r2SCAN meta-GGA run on SnGe6C (P3m1), under uniaxial strain of +3% in the [0001] direction finished: volume = 21.6 Å³ per atom
MEAM (force field) run on L11 NiCu, under uniaxial strain of +1.5% in the [0001] direction finished: volume = 11.4 Å³ per atom
DFT (PBE) run on V2NbTa2C5 (Immm), under uniaxial strain of -1.2% in the [010] direction finished: volume = 10.4 Å³ per atom
rSCAN run on lanthanum aluminum oxide (P3m1) finished: volume = 13.4 Å³ per atom [lab value: LaAlO3 (Pm-3m): volume = 11.08 Å³/atom (diffraction)]
DFT (PBEsol) run on LaScNb2O8 (I-4) finished: volume = 12.2 Å³ per atom
SCAN run on SrAl2TiO6 (I-42m) finished: volume = 9.8 Å³ per atom
DFT (PBE) run on ZrWMo2N4 (P2/m), (010) plane strained biaxially by -1% finished: volume = 10.5 Å³ per atom
DFT (PBE) run on bcc elemental silver finished: volume = 18.0 Å³ per atom [lab value: Ag (Fm-3m): volume = 16.87 Å³/atom (diffraction)]
MACE-MPA-0 (machine-learned potential) run on Li4Cu2GeSb (P-4m2), (100) plane strained biaxially by +2.4% finished: volume = 15.2 Å³ per atom
DFT (PBEsol) run on Hf4Cr3N7 (C2/m) finished: volume = 10.3 Å³ per atom
DFT (PBEsol) run on indium(III) antimonide-I finished: volume = 34.3 Å³ per atom [lab value: volume = 34.12 Å³/atom (diffraction)]
DFT (PBEsol) run on Ga2PAs (P-4m2) finished: volume = 21.3 Å³ per atom
DFT (PBE) run on layered hexagonal scandium mononitride finished: volume = 13.5 Å³ per atom [lab value: ScN (Fm-3m): volume = 10.94 Å³/atom (diffraction)]
DFT (PBE) run on KNi3Sn3 (Pmmn) finished: volume = 19.7 Å³ per atom
DFT (PBEsol) run on 2H-copper(I) gallium oxide finished: volume = 10.9 Å³ per atom [lab value: CuGaO2 (R-3m): volume = 11.32 Å³/atom (diffraction)]
GFN1-xTB (tight binding) run on SnSi3Ge4 (Cm) finished: volume = 24.2 Å³ per atom
r2SCAN meta-GGA run on Ge2HfSnO6 (I4mm), at 6 GPa finished: volume = 12.9 Å³ per atom
MACE-MPA-0 (machine-learned potential) run on Ga2AlBSb4 (Cm) finished: volume = 26.8 Å³ per atom
GFN1-xTB (tight binding) run on GeSi4C4Sn (P3m1), under an applied pressure of 6 GPa finished: volume = 12.6 Å³ per atom
MEAM (force field) run on hcp titanium, (0001) plane strained biaxially by +1.6% finished: volume = 17.9 Å³ per atom [lab value: unstrained Ti (P63/mmc): volume = 17.66 Å³/atom (diffraction)]
PET-OMAD-S (machine-learned potential) run on SiGe (Pmma) finished: volume = 21.2 Å³ per atom
DFT (PBEsol) run on LaYSc2O6 (I-42m) finished: volume = 12.6 Å³ per atom
r2SCAN meta-GGA run on silicon dioxide (I4_1/amd) finished: volume = 8.5 Å³ per atom [lab value: SiO2 (P3121): volume = 12.56 Å³/atom (diffraction)]
DFT (PBEsol) run on KHgSb (P6_3/mmc) finished: volume = 33.5 Å³ per atom